DFT-HSE06 run on Ga4Se3Te3 in Cm finished: formation energy per atom = -0.54 eV atom⁻¹
DFT-PBEsol run on TaPd₃ in P2₁/m, #11 finished: formation energy per atom = -0.52 eV atom⁻¹; vs experiment: TaPd3 (I4/mmm): formation enthalpy -144.4 kJ/mol (direct synthesis calorimetry at 1473 K)
DFT-PBEsol run on Ti₄ZnGe₇ in I4̄m2, #119 finished: formation energy per atom = -0.51 eV atom⁻¹
DFT-r2SCAN run on Cu3TaSSe3 in R3m finished: formation energy per atom = -0.64 eV atom⁻¹
rVV10+SOC run on Y₂ScTi₃Pt₃ in Amm2, #38 finished: formation energy per atom = -0.79 eV atom⁻¹
r2SCAN+rVV10 run on Y₂Ag in P6̄2m, #189 (remark: doubtful: it includes the strain energy of another functional's geometry) finished: formation energy per atom = -0.19 eV atom⁻¹
DFT-HSE06 run on TiRuRhZn in P4mm, #99 (remark: doubtful: it includes the strain energy of another functional's geometry) finished: formation energy per atom = -0.77 eV atom⁻¹
PBEsol+D3 run on Rb₆Tl₃AsP₂ in C2, #5 (remark: doubtful: it includes the strain energy of another functional's geometry) finished: formation energy per atom = -0.25 eV atom⁻¹
DFT-PBEsol run on Fe₅Ga in Cmmm, #65 finished: formation energy per atom = -0.07 eV atom⁻¹
r2SCAN+SOC run on VPtB in Cmcm, #63 (remark: doubtful: it includes the strain energy of another functional's geometry) finished: formation energy per atom = -0.66 eV atom⁻¹
PET-OMat-S (machine-learned potential) run on Nb3VAs4Te4 in C2 finished: formation energy per atom = -0.44 eV atom⁻¹
PET-OMat-S (machine-learned potential) run on Ir3Ge in I4/mcm finished: formation energy per atom = -0.09 eV atom⁻¹
PET-OMat-S (machine-learned potential) run on MnNb₂Ge in Ama2, #40 finished: formation energy per atom = -0.19 eV atom⁻¹
MS-B86bl run on CaLa₂Ag₆ in P6/mmm, #191 (remark: doubtful: it includes the strain energy of another functional's geometry) finished: formation energy per atom = -0.29 eV atom⁻¹
MACE-MPA-0 (machine-learned potential) run on Ba₃EuTi₄O₁₀ in I4/mmm, #139 finished: formation energy per atom = -2.96 eV atom⁻¹
DFT-r2SCAN run on SnAt₂ in P6₃mc, #186, nanosheet, 1 layer (remark: doubtful: it includes the strain energy of another functional's geometry) finished: formation energy per atom = -0.65 eV atom⁻¹